Li₂Ge₂S₃ (space group No. 12) | PET-MAD-S 1.6 (machine-learned potential) | atomic volume: 20 Å3/atom
NbWMoSe6 (space group P3m1), on the lattice of NbWMoS6 | vdW-DF3-opt1 | theoretical VBM–CBM gap: 0.0 eV
MgLa₂Co₂ (space group No. 65), -2.4% [001] uniaxial strain | r2SCAN | DOS near EF (about ±0.2 eV): 0.781 states/eV per atom | spin polarization P close to the Fermi level: -23.56 % | maximum local spin moment: 1.332 μ_B
Ba₄Ca₂SnGeTe₈ (space group No. 12) | SevenNet-0 (machine-learned potential) | atomic volume: 38 Å3/atom
Hf₂Se₃ (space group No. 12) | SevenNet-0 (machine-learned potential) (remark: without LO-TO splitting) | highest Γ-point phonon frequency: 210 cm^-1
TiNbRu2Co2 (space group Imm2), +1.5% biaxial strain in the (010) plane | HSE06 | atomic volume: 14 Å3/atom
MgPb₃Sn₂Se₆ (space group No. 156), +2% [11-20] uniaxial strain | SevenNet-l3i5 (machine-learned potential) | atomic volume: 28 Å3/atom
URuGa (space group No. 189), +2.25% [0001] uniaxial strain | PBEsol | net magnetization: 0.5 μB per atom
TaW₇ (space group No. 139) | LDA (remark: doubtful: it includes the strain energy of another functional's geometry) | formation energy: -0.1 eV/atom
Sr₄MgZn₃ (space group No. 65) | r2SCAN | volumetric mass density: 3.842 g/cm^3 | mean nearest-neighbour distance: 3.386 angstrom
Ta2N (space group P-31m), +1.5% biaxial strain in the (0001) plane, other dimensions held | v2-sregTM | DOS near EF (about ±0.2 eV): 0.352 states/eV per atom
CaAs (space group F-43m) | MS-PBEl | DOS near EF (about ±0.2 eV): 3.778 states/eV per atom | mean carrier speed at the Fermi energy: 0.798 10⁵ m/s | total-energy difference E − E_P-62m: 898.0 meV atom⁻¹
ZrCu₄Cd (space group No. 216) | PBEsol | atomic volume: 14 Å3/atom
carbon dioxide (space group No. 136) | optB88-vdW | me*: 0.77 m_0
V3ZnN2 (space group P63/mmc) | PBEsol | DOS near EF (about ±0.4 eV): 0.592 states/eV per atom
bismuth tribromide (space group No. 14), +1% [010] uniaxial strain | rev-vdW-DF2 | atomic volume: 36 Å3/atom [measured: unstrained BiBr3 (C2/m): volume = 36.37 Å³/atom (diffraction)]